Calculated properties

PBE run on monoclinic Ag2Bi6Te5S5 (#6) finished: volume = 30.1 A^3/atom
r2SCAN+rVV10 run on tetragonal CaNi4P2 (#136) finished: volume = 12.6 A^3/atom
r2SCAN+rVV10 run on elpasolite Cs2NaScCl6 finished: volume = 28.1 A^3/atom
r2SCAN run on monoclinic SrCaSiO4 (#14) finished: volume = 13.0 A^3/atom; vs observed: SrCaSiO4 (Pna21): volume 13.21 Å³/atom (diffraction)
r2SCAN run on tetragonal Sr2CrRuO6 (#87) finished: volume = 11.7 A^3/atom
r2SCAN run on tetragonal LaW2Si2C (#123) finished: volume = 16.4 A^3/atom
PBE run on hexagonal ThUCd6 (#187) finished: volume = 25.0 A^3/atom
PBEsol run on monoclinic BaCoSiO4 (#9) finished: volume = 14.7 A^3/atom
r2SCAN run on hexagonal BaAuSn (#194) finished: volume = 32.1 A^3/atom
PBE run on C-type Lu2Si2O7 finished: volume = 12.9 A^3/atom; vs observed: volume 12.51 Å³/atom (293 K, diffraction)
PBE run on trigonal Ta3C2S2 (#164), without spin polarization finished: volume = 16.5 A^3/atom
r2SCAN run on orthorhombic LaGdSb4 (#36) finished: volume = 29.8 A^3/atom
r2SCAN run on orthorhombic Tb6OsIr (#23), without spin polarization finished: volume = 26.0 A^3/atom
r2SCAN run on U3Co2Ge7 (Cmmm) finished: volume = 18.2 A^3/atom
r2SCAN run on pyrite-type OsTe2 finished: volume = 22.3 A^3/atom; vs observed: volume 21.81 Å³/atom (diffraction)
PBE run on monoclinic RbInTe2 (#15) finished: volume = 44.0 A^3/atom
r2SCAN+U run on hexagonal RbCoVO4 (#173) finished: volume = 17.3 A^3/atom
r2SCAN+rVV10 run on CsLiHgCl4 (Ama2) finished: volume = 31.2 A^3/atom
PBE run on orthorhombic MnS2 (#58) finished: volume = 14.2 A^3/atom; vs observed: MnS2 (Pa-3): volume 18.76 Å³/atom (diffraction)
r2SCAN+U run on Fr2CoO3 (Cmcm) finished: volume = 23.6 A^3/atom
HSE06+D3 run on trigonal LaIrI (#164) finished: volume = 30.1 A^3/atom
r2SCAN run on cubic NiGa2 (#225), without spin polarization finished: volume = 14.8 A^3/atom
r2SCAN+U+rVV10 run on monoclinic K2NbVCl6 (#12) finished: volume = 24.9 A^3/atom
PBEsol run on monoclinic CuPt3AuS4 (#4) finished: volume = 17.2 A^3/atom
r2SCAN run on tetragonal Pt2CdZnGa2 (#129) finished: volume = 18.3 A^3/atom
r2SCAN run on cubic perovskite NaMgH3 finished: volume = 11.2 A^3/atom; vs observed: NaMgH3 (Pnma): volume 11.39 Å³/atom (diffraction)
r2SCAN run on hexagonal LiEuSb (#194) finished: volume = 26.8 A^3/atom
r2SCAN run on trigonal LiBe2AlO4 (#164) finished: volume = 7.5 A^3/atom
r2SCAN run on monoclinic MgV2O6 (#5) finished: volume = 17.0 A^3/atom; vs observed: MgV2O6 (C2/m): volume 11.28 Å³/atom (diffraction)
LDA run on Lu2ScAu2 (P4/mbm) finished: volume = 21.4 A^3/atom
r2SCAN+rVV10 run on tetragonal Ti5Te4 (#87) finished: volume = 21.8 A^3/atom; vs observed: volume 21.65 Å³/atom (diffraction)
r2SCAN run on monoclinic IrGe (#12), without spin polarization finished: volume = 16.1 A^3/atom; vs observed: IrGe (Pnma): volume 15.37 Å³/atom (diffraction)